Calculated properties

Q: What does PBEsol give for Mg4S3Te in Pm (+1.5% uniaxial strain along [010])?
A: The volume per atom is 24.9 Å³ per atom.

Q: What does optB86b-vdW give for cubic perovskite strontium hafnate?
A: The volume per atom is 13.9 Å³ per atom.

Task: estimate the PET-OMat-S (machine-learned potential) result for shandite-type Co3Sn2S2 (-2% biaxial strain in the (11-20) plane).
Answer: volume per atom 15.4 Å³ per atom
As measured, unstrained Co3Sn2S2 (R-3m) has a volume of 15.54 Å³/atom (diffraction).

Task: estimate the PBEsol result for Pb2SeTe in No. 166.
Answer: volume per atom 30.7 Å³ per atom

Task: estimate the LDA result for GeSiO4 in No. 5 (-2% biaxial strain in the (001) plane).
Answer: volume per atom 13.8 Å³ per atom

Task: estimate the PBEsol result for cubic GeTe in Fm-3m.
Answer: volume per atom 25.6 Å³ per atom
In experiments on GeTe (Fm-3m), the volume is 26.81 Å³/atom (diffraction).

Q: What does LDA give for NaF in P63/mmc?
A: The volume per atom is 14.0 Å³ per atom.
Measurements on NaF (Fm-3m) find a volume of 12.44 Å³/atom (303 K, diffraction).

Task: estimate the PBEsol result for LiCuO2 in No. 12 (at 10 GPa).
Answer: volume per atom 8.4 Å³ per atom

Q: What does revPBE give for Ga3AsP2 in P3m1?
A: The volume per atom is 22.7 Å³ per atom.

Q: What does MACE-MPA-0 (machine-learned potential) give for GeSnO4 in No. 115?
A: The volume per atom is 11.1 Å³ per atom.

Q: What does rSCAN give for rutile hafnia?
A: The volume per atom is 12.3 Å³ per atom.
Experiment gives HfO2 (P21/c) a volume of 11.53 Å³/atom (diffraction).

Q: What does PBE+D3(BJ) give for Cd2AsCl in No. 156 (at 4.5 GPa)?
A: The volume per atom is 24.7 Å³ per atom.

Task: estimate the MACE-MPA-0 (machine-learned potential) result for Na2LiSbO4 in No. 187 (+0.5% biaxial strain in the (0001) plane).
Answer: volume per atom 13.5 Å³ per atom

Task: estimate the revPBE+D3(BJ) result for Ag5PS4I2 in No. 38.
Answer: volume per atom 23.0 Å³ per atom

Q: What does PBEsol give for PtNi6 in No. 12 (no spin)?
A: The volume per atom is 11.1 Å³ per atom.

Q: What does PBE give for Mg6CdFeO8 in No. 123 (-0.5% biaxial strain in the (001) plane)?
A: The volume per atom is 10.3 Å³ per atom.

Task: estimate the rev-vdW-DF2 result for GaTaSe4 in P2/m.
Answer: volume per atom 23.8 Å³ per atom

Q: What does LDA give for fluorite cadmium(II) fluoride in No. 225 (at 4.5 GPa)?
A: The volume per atom is 12.0 Å³ per atom.
Experiment gives CdF2 (Fm-3m) at ambient pressure a volume of 13.03 Å³/atom (diffraction).

Task: estimate the PET-OMat-S (machine-learned potential) result for Mo3NbO8 in No. 10.
Answer: volume per atom 12.3 Å³ per atom

Task: estimate the PBE+D4 result for gallium(II) selenide in No. 194.
Answer: volume per atom 20.4 Å³ per atom
In the lab, GaSe (P-6m2) shows a volume of 24.14 Å³/atom (diffraction).

Q: What does PET-OMAD-S (machine-learned potential) give for Ba2TiZrO6 in No. 123 (at 3 GPa)?
A: The volume per atom is 13.4 Å³ per atom.

Q: What does Stillinger-Weber (force field) give for CdZnSSe in No. 25 (+0.8% biaxial strain in the (001) plane)?
A: The volume per atom is 23.9 Å³ per atom.

Q: What does PBEsol give for ZrNb5N6 in No. 155?
A: The volume per atom is 10.6 Å³ per atom.

Task: estimate the PBEsol result for K3TiF7 in No. 127.
Answer: volume per atom 15.7 Å³ per atom

Task: estimate the PBEsol result for Gd2GeSi in Amm2 (-1.6% biaxial strain in the (001) plane).
Answer: volume per atom 21.5 Å³ per atom

Q: What does r²SCAN+rVV10 give for MoAsBr in No. 160?
A: The volume per atom is 20.7 Å³ per atom.

Task: estimate the GFN1-xTB (tight binding) result for Si3GeSn2 in No. 119.
Answer: volume per atom 25.7 Å³ per atom

Task: estimate the BLYP result for InCuH2O2 in No. 115 (at 4 GPa).
Answer: volume per atom 11.2 Å³ per atom

Task: estimate the SevenNet-l3i5 (machine-learned potential) result for scandium tantalate in No. 36 (at 5 GPa).
Answer: volume per atom 12.5 Å³ per atom

Q: What does PBE+D3(BJ) give for WMoS3Se in No. 156?
A: The volume per atom is 17.9 Å³ per atom.

Task: estimate the PET-MAD-S 1.6 (machine-learned potential) result for La2PdCuSb4 in P-4m2.
Answer: volume per atom 25.3 Å³ per atom

Task: estimate the r²SCAN+D3(BJ) result for PbSiC2 in P63mc.
Answer: volume per atom 14.1 Å³ per atom